DFT results

η-AuSn$_4$ (No. 68) was studied in PBE, where its atomic volume equals 26.2 Å3/atom. When AuSn4 (Aea2) is measured, the volume is 24.84 Å³/atom (diffraction).
Na$_3$BSe$_3$ (No. 15) was studied in PBEsol, where its effective mass of electrons equals 1.34 m_0.
A neutral Si vacancy (V$_\text{Si}$) in ordered Sn$_{0.25}$Si$_{0.25}$Ge$_{0.5}$ (No. 122) (32-atom supercell at -3% (001) epitaxial strain) was studied in PBEsol, where its mean radial shift ⟨Δr⟩ of the defect's first neighbours (negative if inward) equals -0.493 Å and its largest displacement of a host atom equals 0.497 Å.
Within WC, L12 Cu$_3$Au is found to have an electronic DOS in a window of about ±0.2 eV centered on the Fermi energy of 0.285 states/eV per atom and a Fermi-surface average of v$_F$ of 8.925 10⁵ m/s.
Within r2SCAN, the (100) surface of tetragonal WO3 (P4/ncc) (5.3 Å film) is found to have an electron affinity χ of 5.88 eV. Measurements on WO3 (P21/c) find an electron affinity of 6.4 eV.
a (10$\bar{1}$0)-oriented wurtzite zinc monoxide surface (No. 186) (film thickness 5.7 Å) was studied in PBEsol, where its valence band maximum below the vacuum level equals 5.90 eV. When it is measured, the ionisation energy is 8 eV ((10-10) face).
A two-dimensional (2D) nanosheet of ordered Hf$_{0.5}$Zr$_{0.5}$Se$_3$ (No. 6) (2-layer slab) was studied in PBE+D3(BJ), where its cleavage energy E$_{cl}$ equals 0.45 J m⁻².
Within PBE+D3(BJ), ordered W$_{0.5}$Mo$_{0.5}$Te$_2$ (No. 6) is found to have an electronic DOS in a window of about ±0.4 eV centered on the Fermi energy of 0.333 states/eV per atom.
The (110) surface of zinc-blende InP (F-43m) (12.6 Å film) was studied in PBEsol, where its electron affinity χ equals 4.36 eV. When it is measured, the electron affinity is 4.38 eV (single crystal, (110) face, photoelectric threshold minus gap).
A neutral F interstitial in Sc4AlInN6 (C2/m) (48-atom cell) was studied in r2SCAN0, where its calculated widest gap in the density of states around E$_F$ equals 2.728 eV, its calculated energy gap between occupied and unoccupied states equals 2.728 eV, its M$_{tot}$ per cell equals 1 μ_B and its largest local magnetic moment (spin contribution) equals 0.533 μ_B.
Within SevenNet-l3i5 (machine-learned potential), ordered GaAl$_{0.5}$In$_{0.5}$O$_3$ (No. 146) is found to have an isotropic shear modulus μ (Hill approximation) of 84.83 GPa, a modulus of elasticity (Hill average) of 221.2 GPa, a frequency of the highest optical mode at Γ in the computed cell of 653.1 cm⁻¹, an alloy formation enthalpy from the R$\bar{3}$ parent compounds GaAlO$_3$ and GaInO$_3$ of 30.44 meV per atom, a Poisson's ratio from the Hill-averaged bulk and shear moduli of 0.304 and a longitudinal sound velocity v$_l$ (polycrystalline) of 7.067 km/s.
InAlO$_3$ (No. 8) was studied in r2SCAN+D3(BJ), where its hole effective mass (harmonic mean over directions) equals 2.788 m_0.
Within r2SCAN, a neutral Al vacancy (V$_\text{Al}$) (site 2 of 6) in Al$_6$PAs$_5$ (No. 6) (supercell of 24 atoms) is found to have a calculated widest gap in the density of states around E$_F$ of 1.341 eV and a calculated energy gap between occupied and unoccupied states of 0.000 eV.
Within SevenNet-l3i5 (machine-learned potential), a neutral Ge-on-Ti antisite (Ge$_\text{Ti}$) in HfTi$_2$GeO$_8$ (No. 10) (24-atom supercell, referenced to the pure elements) is found to have an E$_{form}$ of 4.45 eV.
Within LDA (VWN), a (111)-oriented Co$_3$Fe surface (No. 221) (film thickness 6.0 Å) (remark: doubtful: it includes the strain energy of another functional's geometry) is found to have a surface energy σ of 2.76 J m⁻².
Within HSE06@PBE, a (001)-oriented ordered Hf$_{0.5}$Zr$_{0.5}$O$_2$ surface (No. 4) (film thickness 15.6 Å) is found to have a calculated electronic band gap of 4.45 eV.
A two-dimensional (2D) nanosheet of InSbTe$_2$Se was studied in HSE06 (remark: doubtful: the step to a band edge, which was taken from another method's bands, may not hold here), where its valence band maximum below the vacuum level equals 5.47 eV.
Within PBEsol, a (010) surface slab of ordered Ba$_{0.5}$Sr$_{0.5}$ (roughly 13 Å in thickness, a {110} face of the cubic parent, outermost barium substituted with calcium) is found to have an electronic DOS in a window of about ±0.2 eV centered on the Fermi energy of 1.199 states/eV per atom.
Within PBEsol, a (110)-oriented orthorhombic chromium(III) vanadate surface (No. 63) (film thickness 4.6 Å) is found to have an electron affinity χ of 6.23 eV.
Within r2SCAN, a neutral Na-on-Pd antisite (Na$_\text{Pd}$) in NaPd$_3$O$_4$ (No. 223) (32-atom supercell, referenced to the pure elements) is found to have an E$_{form}$ of 0.01 eV.
ordered Ge$_{0.375}$Si$_{0.625}$ (No. 38) was studied in LDA, where its atomic volume equals 20.3 Å3/atom.
Within EAM (force field), Cu$_2$ZrPd (No. 123) (remark: doubtful: the cell and its end members may not have kept one structure) is found to have an alloy formation enthalpy from the Pm$\bar{3}$m parent compounds CuZr and CuPd of -119.1 meV per atom.
Neutral H at an interstitial site (H$_\text{i}$) in stishovite (silicon(IV) oxide) (supercell of 48 atoms) was studied in PBE, where its calculated widest gap in the density of states around E$_F$ equals 5.021 eV and its calculated energy gap between occupied and unoccupied states equals 0.000 eV. Measurements on undoped SiO2 (P42/mnm) find an optical gap of 8.75 eV (single crystal, 290 K, optical absorption threshold).
Fe on the Mo site (Fe$_\text{Mo}$) (next to 4 S and 2 Se) in ordered MoS$_{1.5}$Se$_{0.5}$ (No. 2) (site fraction 1/8) was studied in PBEsol (remark: doubtful: it includes the strain energy of another functional's geometry), where its energy of substitution equals 2.65 eV.
Within HSE06, ZrSiC2 (R3m) is found to have a calculated smallest direct gap of 1.743 eV.
Within PBE, Ba$_2$Ca$_2$TiRuO$_8$ (No. 38) is found to have a calculated electronic band gap of 0.00 eV.
Within HSE06@PBE, a two-dimensional (2D) nanosheet of ordered InOCl$_{0.5}$Br$_{0.5}$ (No. 25) (1L) is found to have a calculated electronic band gap of 3.41 eV.
A (111) film of Mo (about 10 Å thick, with Nb for the outermost Mo) was studied in PBEsol, where its calculated electronic band gap equals 0.00 eV.
Within PBEsol, S substituting for As (site 1 of 4) in Ga3PAs2 (Cm) (1 in 8) is found to have a calculated widest gap in the density of states around E$_F$ of 0.432 eV and a calculated energy gap between occupied and unoccupied states of 0.000 eV.
Within PBE, PdNiGeSi (No. 31) is found to have a lattice constant a of 3.413 Å, a lattice constant b of 5.613 Å, a c-axis lattice parameter of 6.043 Å, a calculated density of 7.625 g/cm3, a mean NN distance of 2.394 Å and a minimum distance between any two atoms of 2.352 Å.
ordered W$_{0.5}$Mo$_{0.5}$Se$_{0.5}$Te$_{1.5}$ (No. 156) was studied in r2SCAN, where its calculated widest gap in the density of states around E$_F$ equals 0.691 eV and its calculated energy gap between occupied and unoccupied states equals 0.691 eV.
A two-dimensional (2D) nanosheet of alpha-germanium(II) selenide (3-layer slab) was studied in LDA, where its valence band maximum below the vacuum level equals 4.76 eV. Experimentally, GeSe (orthorhombic layered, Pnma) has an ionisation energy of 5.48 eV (XPS).